Simulation summary

formula, symmetry, method, mean atomic volume [Å³/atom], observed
NiSe2, P6_3mc, LDA, 17.3, NiSe2 (Pa-3): volume 17.67 Å³/atom (diffraction)